Calculated properties

GeScGaSe4 (space group #119) | PET-OMat-S (machine-learned potential) (remark: without LO-TO splitting) | ω_max(Γ) 244 cm^-1
CdI2-type PtSe2, -1% axial strain in the [0001] direction | rev-vdW-DF2 (remark: without LO-TO splitting) | ω_max(Γ) 220 cm^-1
cubic TiC, under 3 GPa pressure | PET-OMat-S (machine-learned potential) (remark: without LO-TO splitting) | ω_max(Γ) 480 cm^-1
Al2PSb (space group #160) | r2SCAN meta-GGA (remark: without LO-TO splitting) | ω_max(Γ) 419 cm^-1
GaSc3N4 (space group P-6m2) | DFT (PBE) (remark: without LO-TO splitting) | ω_max(Γ) 630 cm^-1
PbBr2 (space group #64) | DFT-LDA (remark: doubtful: a label or description may not fit the structure that was computed; without LO-TO splitting) | ω_max(Γ) 155 cm^-1
NiCl2, two-dimensional (2D) nanosheet, biaxial strain ε∥ = -1.2% | DFT (PBEsol) (remark: without LO-TO splitting) | ω_max(Γ) 272 cm^-1
MoCoSi2 (space group #123) | DFT (PBE) (remark: without LO-TO splitting) | ω_max(Γ) 333 cm^-1
Cd3HgS2Se2 (space group #6) | PET-OMat-S (machine-learned potential) (remark: without LO-TO splitting) | ω_max(Γ) 255 cm^-1
Cs2TlFeF6 (space group Fm-3m) | DFT (PBEsol) (remark: without LO-TO splitting) | ω_max(Γ) 496 cm^-1
AuSn2 (space group #225) | PET-OMat-S (machine-learned potential) (remark: without LO-TO splitting) | ω_max(Γ) 94 cm^-1
SrCd2As2 (space group #164), using the SrCd2P2 cell parameters | DFT (PBEsol) (remark: without LO-TO splitting) | ω_max(Γ) 194 cm^-1
B3 AlAs | RPBE+D4 (remark: without LO-TO splitting) | ω_max(Γ) 368 cm^-1 [measured: highest zone-centre phonon = 363 cm⁻¹ (zinc blende, Raman)]
ZrTa3Si2 (space group #26) | PET-MAD-S 1.6 (machine-learned potential) (remark: without LO-TO splitting) | ω_max(Γ) 382 cm^-1
1H-CaAlSi, (0001) in-plane biaxial strain of +0.5% | DFT (PBE) (remark: without LO-TO splitting) | ω_max(Γ) 436 cm^-1
Al6P5N (space group #157) | DFT (PBEsol) (remark: without LO-TO splitting) | ω_max(Γ) 603 cm^-1